Computed values

Task: estimate the DFT (r2SCAN) result for Fe<sub>2</sub>Sc (Fd-3m, no. 227).
Answer: cell volume per atom 14.5 Å³/atom
As measured, it has a volume of 14.53 Å³/atom (diffraction).

Q: What does DFT (r2SCAN) give for AlCu<sub>2</sub>S<sub>3</sub> (Cc, no. 9)?
A: The cell volume per atom is 18.1 Å³/atom.

Task: estimate the DFT (r2SCAN) result for FeNiPd2As2 (P-4m2).
Answer: cell volume per atom 14.1 Å³/atom

Task: estimate the DFT (r2SCAN) result for Ga<sub>3</sub>PdFe (P3m1, no. 156).
Answer: cell volume per atom 15.4 Å³/atom

Task: estimate the hybrid DFT (HSE06) result for MoNbBa<sub>2</sub>O<sub>6</sub> (Fm-3m, no. 225).
Answer: cell volume per atom 13.6 Å³/atom

Q: What does r2SCAN+rVV10 give for InCu<sub>2</sub>BiTe<sub>4</sub> (R-3m, no. 166)?
A: The cell volume per atom is 25.4 Å³/atom.

Task: estimate the r2SCAN+U result for TiNi<sub>2</sub>SiO<sub>6</sub> (Pm, no. 6).
Answer: cell volume per atom 10.3 Å³/atom

Task: estimate the DFT (r2SCAN) result for PdCoSb (P4/nmm, no. 129).
Answer: cell volume per atom 16.0 Å³/atom

Task: estimate the DFT (r2SCAN) result for RuTiO<sub>4</sub> (P-42<sub>1</sub>m, no. 113).
Answer: cell volume per atom 10.5 Å³/atom

Q: What does r2SCAN+rVV10 give for BiSbS<sub>3</sub> (Pnma, no. 62) (spin-unpolarized)?
A: The cell volume per atom is 24.8 Å³/atom.

Task: estimate the DFT (r2SCAN) result for CaSc5V3 (P21/c).
Answer: cell volume per atom 22.4 Å³/atom

Task: estimate the DFT (r2SCAN) result for Ir<sub>3</sub>RuO<sub>8</sub> (Immm, no. 71).
Answer: cell volume per atom 10.6 Å³/atom